Computed values

At the r2SCAN level, an orthorhombic ScIrGe(112) slab (Pnma) shows a work function of 4.19 eV. At the G0W0 with the Wannier-Mott model (from r²SCAN) level, tetragonal Ag₂InGaTe₄ (I-4) (remark: with the binding by the Wannier-Mott model) shows a calculated optical gap by G0W0 and the Bethe-Salpeter equation of 1.11 eV and an energy of the lowest direct exciton by G0W0 and the Bethe-Salpeter equation of 1.11 eV. Experiment gives AgGa0.5In0.5Te2 (alloy, I-42d) a band gap of 1.12 eV (film, 295 K, optical absorption edge). At the G0W0@r²SCAN (with r²SCAN's spin-orbit coupling added) level, Tl2Pb2Se3 (C2/m) shows a calculated least direct gap by G0W0 with spin-orbit coupling of 0.98 eV and a calculated excess of the least direct gap over the band gap by G0W0 with spin-orbit coupling of 0.30 eV. At the r2SCAN level, tetragonal CaTi₂Rh₃ (P4/mmm) shows a density of 7.43 g/cm³, an energy above competing phases of -17 meV/atom, a cohesive energy of 5.37 eV/atom and a states at Fermi level of 0.63 per eV per atom. At the r2SCAN level, LiPd2Ag (I4/mmm) shows a shear modulus of 38 GPa and a Young's modulus of 103 GPa. According to r2SCAN, AgCuCdSiTe4 (I-4) has a density of 5.75 g/cm³, an energy above competing phases of 4 meV/atom and a cohesive energy of 2.93 eV/atom. According to r2SCAN, a monoclinic HfNb₆Mo₂(310) slab (C2/m) has a work function of 4.51 eV. At the r2SCAN level, V2Pt3 (Immm) shows a density of 15.70 g/cm³, an energy above competing phases of 19 meV/atom, a cohesive energy of 5.90 eV/atom and a states at Fermi level of 0.60 per eV per atom.